First-principles data

- 3R delafossite YCuO2, Pb incorporated on the Y sublattice (Pb(Y)), 1-in-7 replacement: PBEsol total magnetization of the cell 0.998 μ_B, maximum local spin moment 0.110 μ_B
- orthorhombic CdP2, Au incorporated on the Cd sublattice (Au(Cd)), 1-in-8 replacement: BEEF-vdW calculated widest gap in the density of states around EF 1.362 eV, calculated HOMO-LUMO energy gap ΔEHL 0.000 eV; vs experiment: undoped CdP2 (P43212): band gap = 2.02 eV (single crystal, 293 K)
- NbWMo2C2 (#4): SevenNet-l3i5 (machine-learned potential) mean atomic volume 13.0 Å3/atom
- K2HfH6 (#189): r2SCAN a 6.311 Å, c 3.251 Å, volumetric mass density 3.891 g/cm3, mean nearest-neighbour (NN) spacing 2.134 Å, average distance from H to the nearest atom 1.996 Å
- ordered Zr3In0.75Ga0.25 (#123), neutral Zr-on-In antisite defect (Zr(In)) (site 1 of 2), 32 atoms/cell: HSE06 DOS within ~0.4 eV of EF 0.765 states/eV per atom
- Hf7Nb12Mo2W7C21 (#146), dopants on mutually distant sites: rev-vdW-DF2 (remark: doubtful: it includes the strain energy of another functional's geometry) pair interaction energy E_int (negative values indicate attraction) 0.927 eV
- In5N2P2Sb (I-4m2), (100) surface, 3.9 Å film: vdW-DF3-opt2 calculated direct band gap 0.200 eV
- Nb2WSe2Te4 (#156), neutral W-on-Te antisite defect (W(Te)) (site 4 of 4), 36 atoms/cell: r2SCAN DOS within ~0.4 eV of EF 0.460 states/eV per atom
- Ca6Ag5PdAl9 (#8), dopants close together: PBEsol (remark: doubtful) pair interaction energy E_int (negative values indicate attraction) -0.041 eV
- BaPdZnAl (R3m), (11-20) surface, 10.9 Å film: r2SCAN+SOC DOS within ~0.2 eV of EF 0.624 states/eV per atom
- ordered Sn0.25Ge0.25Si0.5O2 (#3), neutral Si vacancy defect (Vac(Si)) (site 2 of 2), 24-atom simulation cell, with respect to the elemental phases: LAK (remark: doubtful: it includes the strain energy of another functional's geometry) energy of formation 13.99 eV
- alpha-LiGaO2 (#166): DD-RSH-CAM calculated band gap 7.47 eV; vs experiment: LiGaO2 (Pna21): band gap = 5.6 eV (powder, optical band gap)
- Nb2V3Ru3 (#65): r2SCAN average bond length from Nb to its 8 closest atoms 2.662 Å
- BeZn3Te2S2 (Cmm2): LDA mean atomic volume 21.1 Å3/atom
- Pt2Al3 (#164), Ta incorporated on the Al sublattice (Ta(Al)) (6-fold site), 1-in-18 replacement: PBEsol DOS within ~0.4 eV of EF 0.242 states/eV per atom
- IrRh3 (I4/mmm): r2SCAN+rVV10 DOS within ~0.4 eV of EF 1.141 states/eV per atom
- CsInBr2 (C2/c), (001) surface, 13.3 Å film: r2SCAN calculated direct band gap 2.822 eV
- Ca3Mg2AgTl6Al3 (#22): PBEsol (remark: doubtful: the cell and its end members may not have kept one structure) mixing enthalpy with respect to I-4m2 CaMgTl2Al and I-4m2 CaAgTl2Al -0.498 meV/atom
- stannite-type Cu2ZnSiTe4, Mo incorporated on the Zn sublattice (Mo(Zn)), 1-in-4 replacement: r2SCAN a 6.013 Å, c 11.83 Å, doped-site bond distance d_avg, averaged over the 4 nearest neighbours 2.636 Å, volume change per atom 0.566 %
- GeP2 (#205): SCAN DOS within ~0.4 eV of EF 0.246 states/eV per atom
- NbNi3 (#194): SevenNet-l3i5 (machine-learned potential) c44 38.40 GPa, maximum zone-centre vibrational frequency of the computational cell 249.1 cm-1, Poisson's ratio (Voigt–Reuss–Hill average) 0.408, polycrystalline longitudinal sound velocity 5.351 km s⁻¹, aggregate shear-wave velocity VS 2.113 km s⁻¹, Debye temperature (elastic) 308.3 K
- BaRhIrSn2 (I-4m2): PBEsol DOS within ~0.2 eV of EF 0.419 states/eV per atom, Hill shear modulus 39.96 GPa, polycrystalline Young's modulus (Hill) 102.3 GPa, c11 136.2 GPa, c12 61.68 GPa, c13 56.20 GPa
- MgScZr2 (#99), (110)-oriented surface, t_film = 8.9 Å: MVS DOS within ~0.2 eV of EF 1.288 states/eV per atom
- Hg2Zn3S4Se (Cm), (010) surface, 3.9 Å film: HISS calculated direct band gap 3.326 eV
- ordered Mo0.5W0.5SSe (#10): B3PW91 E_onset (α = 10 μm⁻¹) 2.690 eV, R(589 nm) 32.69 %, optical constant n at 589 nm 3.670, extinction coefficient at 589 nm 0.000, optical constant n at 193 nm 2.674, extinction coefficient at 193 nm 2.385
- Ti2Te2P (#166): r2SCAN+D3(BJ) ΔEf -1.05 eV atom⁻¹
- Zr5TiZn4 (P4/mmm), (110) surface, 6.9 Å film: optB88-vdW E_vac − EF 4.19 eV
- ordered Ga0.75Al0.25P (#24), Ge incorporated on the Al sublattice (Ge(Al)), 1-in-4 replacement: r2SCAN energy of substitution 2.32 eV
- MoO3 (#52), Cl incorporated on the O sublattice (Cl(O)) (next to 1 Mo), 1-in-24 replacement: r2SCAN a 5.656 Å, b lattice parameter 7.227 Å, c 5.489 Å, mean shortest interatomic distance from the doping site 2.387 Å, volume change per atom 2.142 %
- GeTiTe3 (R-3): rVV10 DOS within ~0.2 eV of EF 0.666 states/eV per atom, maximum local spin moment 0.210 μ_B
- ordered Hg0.2Zn0.8S0.4Te0.6 (#8), (010)-oriented surface, t_film = 8.3 Å: r2SCAN γ_surf 0.25 J/m2
- ScZr4Ru5 (#123), (110)-oriented surface, t_film = 6.8 Å: HSE06 DOS within ~0.2 eV of EF 0.639 states/eV per atom